When Ge2 Np1 Rh2 (space group I4/mmm) is calculated with rVV10, the volume is 18.4 Å³ per atom.
When 6R-TaS₂ is calculated with r2SCAN+D3(BJ), the volume is 19.2 Å³ per atom. Measurements on TaS2 (Fmm2) find a volume of 35.06 Å³/atom (diffraction).
When Ir4SiGe (space group Pmn21) is calculated with r2SCAN, the volume is 13.9 Å³ per atom.
We ran r2SCAN on Al5P2AsSb2 (space group R3m) (R3m order with 21% unlike pairs) and found that its volume is 24.4 Å³ per atom.
We ran SevenNet-l3i5 (machine-learned potential) on wurtzite-stannite MgCu₂SiS₄ (biaxially strained by -0.5% in the (001) plane) and found that its volume is 18.9 Å³ per atom. Experimentally, unstrained MgCu2SiS4 (Pmn21) has a volume of 18.83 Å³/atom (293 K, diffraction).
When Cu3Al5 (space group C2/m) (at 8 GPa) is calculated with EAM (force field), the volume is 12.8 Å³ per atom.
When Fe1 Mn1 Ni5 Pd1 (space group Amm2) is calculated with r2SCAN, the volume is 11.7 Å³ per atom.
When HfCoIn5 (space group P4/mmm) is calculated with r2SCAN, the volume is 20.7 Å³ per atom.
We ran MACE-MPA-0 (machine-learned potential) on PtCoNi4 (space group Pmmm) and found that its volume is 11.9 Å³ per atom.
We ran LDA on C12 O12 Ru4 S4 (space group I4̄3m) and found that its volume is 14.7 Å³ per atom.
When F2 Pd1 S2 (space group P1̄) is calculated with rev-vdW-DF2, the volume is 18.3 Å³ per atom.
We ran rev-vdW-DF2 on W3MoSe6Te2 (space group Pmm2) and found that its volume is 21.9 Å³ per atom.
We ran rev-vdW-DF2 on calomel (HgCl) and found that its volume is 27.9 Å³ per atom. Experimentally, it has a volume of 27.35 Å³/atom (diffraction).
When Ta2TiCo9 (space group R3m) is calculated with EAM (force field), the volume is 12.4 Å³ per atom.
We ran rMS-RPBEl on Hg2SnS2Te (space group I4/mmm) and found that its volume is 25.4 Å³ per atom.
We ran HSE06+D3(BJ) on C7H3ClN2O2 (space group P-1) (at 6 GPa) and found that its volume is 9.7 Å³ per atom. Measurements on C7H3ClN2O2 (P-1) at ambient pressure find a volume of 12.91 Å³/atom (294 K, diffraction).
We ran BEEF-vdW on La2SbO2 (space group I4/mmm) and found that its volume is 23.5 Å³ per atom.
We ran Stillinger-Weber (force field) on Cd1 Se7 Zn6 (space group R3m) (biaxially strained by +1.5% in the (0001) plane) and found that its volume is 23.9 Å³ per atom.
We ran r2SCAN on Cs1 F1 Ge1 O3 Pb1 (space group P6̄m2) and found that its volume is 21.2 Å³ per atom.
We ran vdW-DF2 on WMo2NbSe8 (space group P3m1) and found that its volume is 23.9 Å³ per atom.
When Mo1 Pd1 Pt1 Si3 (space group P4mm) (under 20 GPa) is calculated with PBEsol, the volume is 12.8 Å³ per atom.
We ran LDA on Ca4 Hg1 Pb2 (space group R3̄m) and found that its volume is 29.4 Å³ per atom.
When Co3 Ta1 (space group P6₃/mmc) is calculated with r2SCAN, the volume is 11.7 Å³ per atom. Experimentally, Co3 Ta1 (Pm-3m) has a volume of 12.36 Å³/atom (diffraction).
We ran PBEsol on InGaPSb (space group P3m1) and found that its volume is 26.9 Å³ per atom.